Q: What does PBEsol give for AlWCP [No. 156]?
A: The volume per atom is 15 Å3/atom.

Task: estimate the TPSS result for LiRuN [P63mc] (+2.4% biaxial strain in the (0001) plane).
Answer: volume per atom 13 Å3/atom

Task: estimate the PBE result for cubic CsPbCl3 [No. 221].
Answer: volume per atom 38 Å3/atom
When it is measured, the volume is 35.22 Å³/atom (diffraction).

Q: What does PBEsol give for ordered KCl0.6Br0.4 [No. 166]?
A: The volume per atom is 32 Å3/atom.

Task: estimate the PBEsol result for ZrVSe4 [P4/mmm].
Answer: volume per atom 21 Å3/atom

Task: estimate the rev-vdW-DF2 result for MnPSe3 [R-3].
Answer: volume per atom 23 Å3/atom

Task: estimate the PBE result for Pt2Co21B6 [Fm-3m].
Answer: volume per atom 10 Å3/atom

Task: estimate the MACE-MPA-0 (machine-learned potential) result for ordered Ge0.5Si1.5C3 [No. 8] (ε_biax = -1% in the (001) plane) (remark: doubtful: it relaxed to a cell whose proportions differ from the given one's by over 8%).
Answer: volume per atom 10 Å3/atom

Q: What does PBE give for Y2InN3 [No. 71]?
A: The volume per atom is 14 Å3/atom.

Q: What does r2SCAN give for ordered CdSe0.25Te0.75 [No. 156] (ε_biax = -1% in the (0001) plane)?
A: The volume per atom is 33 Å3/atom.

Task: estimate the MACE-MPA-0 (machine-learned potential) result for Ba2NiCl4I2 [No. 139].
Answer: volume per atom 35 Å3/atom

Q: What does SCAN give for Ba3ZrTi2O9 [No. 99] (ε_biax = -2% in the (001) plane)?
A: The volume per atom is 13 Å3/atom.

Task: estimate the r2SCAN+rVV10 result for beta-HgS [F-43m].
Answer: volume per atom 26 Å3/atom
Experiment gives it a volume of 25.05 Å³/atom (diffraction).

Task: estimate the SevenNet-0 (machine-learned potential) result for PbMnSe2 [I41/amd].
Answer: volume per atom 25 Å3/atom

Task: estimate the PET-MAD-S 1.6 (machine-learned potential) result for ordered W0.5Mo0.5PAs [No. 8].
Answer: volume per atom 16 Å3/atom

Q: What does PBE give for CuIn [No. 187]?
A: The volume per atom is 18 Å3/atom.